Simulation summary

r2SCANh predicts that trigonal Y<sub>2</sub>O<sub>2</sub>(O<sub>2</sub>) [P-3m1] has a volume of 14 Å³ per atom. In experiments on Y2O2(O2) (P21/c), the volume is 17.16 Å³/atom (diffraction). DFT-r2SCAN gives orthorhombic Ag2SO4 [Fddd] an E<sub>f</sub> of -1.0 eV/atom. Measurements on it find a formation enthalpy of -716 kJ/mol (298.15 K, evaluated thermochemical table). G₀W₀@r2SCAN, with spin-orbit coupling where it matters, averaged at 300 K, over all directions gives zinc blende MgTe an avg. m<sub>h</sub>* at the G0W0 level of 0.964 m0. DFT-r2SCAN predicts that the (0001) surface of Ba4Ta2O9 [P-6] (remark: may be polar) has a specific surface energy of 0.9 J/m². r2SCAN+rVV10 predicts that monoclinic Sc<sub>2</sub>GeO<sub>5</sub> [C2/c] has a calculated bandgap of 5.0 eV. Boltzmann equation in PBEsol predicts that cubic Sr<sub>3</sub>Sc<sub>2</sub>Ge<sub>3</sub>O<sub>12</sub> [Ia-3d] (temperature: 300, grain: 20) has an average fractional linewidth Γ/ω at T = 300 K from the phonon BTE with PBEsol force constants of 1.43 %. DFT-HSE06 predicts that orthorhombic Ba<sub>5</sub>Bi<sub>3</sub>O [Fmmm] has a magnetic moment of 0.0 μB per atom. DFT-HSE06 predicts that monoclinic Zr<sub>3</sub>SnO<sub>8</sub> [P2] (temperature: 300) has a HSE06 κ<sub>ph</sub>(300 K) along the crystallographic c axis from the Peierls–Boltzmann equation of 10.00 W/m·K. r2SCAN+rVV10 gives the monoclinic Cu<sub>2</sub>SiTe<sub>3</sub>(010) surface [Cc] a specific surface energy of 0.5 J/m². DFT-r2SCAN predicts that tetragonal ZrRh<sub>2</sub>Au [P4/mmm] (remark: the magnetic order is undecided) has a magnetic moment of 0.1 μB per atom. DFT-r2SCAN gives the hexagonal Mg<sub>2</sub>TaAlB<sub>8</sub>(0001) surface [P6/mmm] a specific surface energy of 1.8 J/m². DFT-r2SCAN gives hexagonal Lu<sub>3</sub>Mn<sub>3</sub>Ga<sub>2</sub>Si [P-62m] a magnetic moment of 0.0 μB per atom. DFT-r2SCAN predicts that orthorhombic CuAlSeS [I2<sub>1</sub>2<sub>1</sub>2<sub>1</sub>] has a density ρ of 4.20 g cm⁻³, a formation energy ΔE<sub>cp</sub> relative to the most competing phases of 9 meV per atom and an E<sub>coh</sub> of 4.10 eV/atom. DFT-r2SCAN predicts that orthorhombic Rb<sub>2</sub>CuTaSe<sub>4</sub> [Fddd] has a compression modulus of 18 GPa. DFT-r2SCAN predicts that the orthorhombic RuIr<sub>2</sub>(010) surface [Immm] has a workfunction of 4.8 eV. DFT-r2SCAN predicts that tetragonal spinel Cu<sub>2</sub>GeO<sub>4</sub> has a compression modulus of 108 GPa. DD-RSH-CAM with spin-orbit coupling gives orthorhombic SrCu<sub>2</sub>GeSe<sub>4</sub> [Ama2] a calculated DD-RSH-CAM E<sub>g</sub>(min. direct) − E<sub>g</sub>(fundamental) of 0.18 eV. r2SCAN+rVV10 predicts that the triclinic Cu<sub>2</sub>ZnSnTe<sub>2</sub>Se<sub>2</sub>(111) surface [P1] (remark: may be polar) has a specific surface energy of 0.5 J/m². DFT-r2SCAN predicts that orthorhombic Ba<sub>3</sub>InO [Imma] has a density ρ of 5.40 g cm⁻³, a formation energy ΔE<sub>cp</sub> relative to the most competing phases of -23 meV per atom, an E<sub>coh</sub> of 3.67 eV/atom and a N(E<sub>F</sub>) of 0.68 per eV per atom. DFT-r2SCAN gives triclinic Ba<sub>5</sub>Mo<sub>2</sub>N<sub>7</sub> [P-1] an E<sub>f</sub> of -1.1 eV/atom. DFT-r2SCAN gives the scheelite CaWO<sub>4</sub>(001) surface a specific surface energy of 0.6 J/m². DFT-HSE06 gives hexagonal HoInO<sub>3</sub> [P6<sub>3</sub>cm] (remark: 4f levels left out) a calculated bandgap of 3.5 eV. Boltzmann equation in r2SCAN gives chalcopyrite MgSnAs2 [I-42d] (temperature: 300) a Tr(κ<sub>L</sub>)/3 at 300 K from DFT (r2SCAN) and the Boltzmann transport equation of 13.96 W/m·K, a minimum over directions of the lattice thermal conductivity κ<sub>l</sub> at 300 K from r2SCAN Boltzmann transport of 13.72 W/m·K, a r2SCAN Boltzmann-transport lattice thermal conductivity anisotropy (highest/lowest direction) at 300 K of 1.05, a mean relative phonon linewidth at 300 K (BTE, r2SCAN) of 0.70 % and an off-diagonal share of the lattice thermal conductivity at 300 K from r2SCAN Boltzmann transport of 0.86 %. DFT-r2SCAN gives Cu2CdGeS4 [I-42m] (temperature: 300) a lattice thermal conductivity along the most conductive direction at 300 K (BTE, r2SCAN) of 5.42 W/m·K, a directionally averaged lattice thermal conductivity κ<sub>l</sub> at 300 K for a monoisotopic composition (Peierls–Boltzmann equation, r2SCAN) of 5.14 W/m·K, a 4-phonon to total scattering rate ratio for heat-carrying modes (phonon BTE, r2SCAN, 300 K) of 19.5 %, a κ-weighted median phonon MFP (r2SCAN, BTE, 300 K) of 115.0 nm, a BTE-calculated LTC along the a axis at 300 K using r2SCAN of 5.42 W/m·K and a phonon thermal conductivity along b at 300 K from r²SCAN Boltzmann transport calculations of 5.42 W/m·K. DFT-r2SCAN gives monoclinic Sr<sub>2</sub>Rh<sub>2</sub>Al [C2/c] an E<sub>f</sub> of -0.5 eV/atom. r2SCAN+U predicts that tetragonal CaLa<sub>2</sub>Cu<sub>2</sub>O<sub>6</sub> [I4/mmm] has a density ρ of 6.37 g cm⁻³ and a formation energy ΔE<sub>cp</sub> relative to the most competing phases of 11 meV per atom. DFT-PBEsol predicts that La5As4S [I4/m] has an electrical resistivity of a square nanowire 8 nm wide at 300 K of 53.2 μΩ-cm. DFT-r2SCAN predicts that monoclinic MgZn<sub>2</sub>Se<sub>3</sub> [Cc] has a calculated smallest valence-to-conduction band separation at the same k-point of 2.30 eV. Boltzmann equation in the hybrid HSE06+D3 predicts that rhombohedral Pt<sub>2</sub>Se<sub>3</sub> [R-3m] (remark: relaxed again to a c axis 11% shorter than its try's) has an off-diagonal share of the lattice thermal conductivity at 300 K in an HSE06 BTE calculation of 1.26 % and a mean relative phonon linewidth at 300 K (BTE, HSE06) of 0.30 %. DFT-r2SCAN gives orthorhombic ordered Ge<sub>0.125</sub>Si<sub>0.875</sub>O<sub>2</sub> [Immm] a density ρ of 4.56 g cm⁻³, a formation energy ΔE<sub>cp</sub> relative to the most competing phases of 136 meV per atom and an E<sub>coh</sub> of 6.15 eV/atom. DFT-r2SCAN predicts that the (103) surface of Sc3ZrCu2 [P4/mmm] has a workfunction of 3.7 eV. r2SCAN+rVV10 gives rhombohedral Y<sub>3</sub>O [R-3c] a modulus of rigidity of 37 GPa and a Young's modulus of 94 GPa.